Calculated properties

## Al6P3As2Sb in P3m1
DFT (PBE) results
harmonic mean of the directional hole effective masses: 0.281 m₀

## AlInGa2S6 in R3, -1.2% biaxial strain in the (0001) plane
DFT (PBEsol) results
harmonic mean of the directional hole effective masses: 0.584 m₀
total energy per atom referenced to zero strain: 3.525 meV per atom
mean in-plane normal stress in the tension-positive convention: -2.407 GPa

## Ge4P2BrCl, sheet, +6% uniaxial strain in its plane, at right angles to a shortest lattice vector, other dimensions held
DFT (PBEsol) results
remark: doubtful
harmonic mean of the directional hole effective masses: 0.399 m₀

## trigonal Bi2Mg2Ca in P-3m1, uniaxial [0001] strain of +3%, laterally clamped
DFT-LDA results
harmonic mean of the directional hole effective masses: 0.107 m₀
total energy per atom referenced to zero strain: 5.005 meV per atom
longitudinal stress in uniaxial tension (+) or compression (−): 1.921 GPa
measured: unstrained Bi2Mg2Ca (P-3m1): hole mass 0.46 m_e (single crystal, density-of-states mass from room-temperature Seebeck and Hall data)

## zinc-blende CdSe in F-43m
r2SCAN meta-GGA results
harmonic mean of the directional hole effective masses: 0.226 m₀
Hill-averaged shear modulus G_H: 15.09 GPa
Hill Young's modulus E_H: 41.26 GPa
C11: 63.09 GPa
C12: 46.43 GPa
measured: CdSe (F-43m): Young's modulus 53 GPa (film, on GaSb (211)B substrate, nanoindentation); CdSe (P63mc): hole mass 0.6 m_e, shear modulus 15.3 GPa

## Ga3AlP4 in R3m, +2.4% biaxial strain in the (0001) plane, other dimensions held
DFT (PBE) results
harmonic mean of the directional hole effective masses: 0.235 m₀
total energy per atom referenced to zero strain: 13.61 meV per atom
mean in-plane normal stress in the tension-positive convention: 4.255 GPa

## orthorhombic Al2B2N3P in Pmm2
DFT-LDA results
harmonic mean of the directional hole effective masses: 0.693 m₀

## orthorhombic Sb2Te3 in Pnma, uniaxial [001] strain of +1.2%
optB88-vdW results
remark: doubtful
harmonic mean of the directional hole effective masses: 1.647 m₀
measured: unstrained Sb2Te3 (R-3m): hole mass 0.34 m_e (lower valence band, pocket principal axis m2)

## tetragonal Be4CdSe5 in I-4m2
DFT (PBEsol) results
harmonic mean of the directional hole effective masses: 0.422 m₀

## triclinic ordered Sc0.2Ga0.4Al0.4N in P-1
DFT (PBE) results
harmonic mean of the directional hole effective masses: 0.692 m₀
energy per atom referenced to the C2/m atomic arrangement: -1.497 meV per atom

## trigonal Sc2YLaO6 in P-3m1, +3% biaxial strain parallel to (10-10), zero out-of-plane strain
DFT-LDA results
harmonic mean of the directional hole effective masses: 1.512 m₀

## Cu2InGaO4 in P-3m1, at 12 GPa
DFT (PBEsol) results
remark: doubtful
harmonic mean of the directional hole effective masses: 2.865 m₀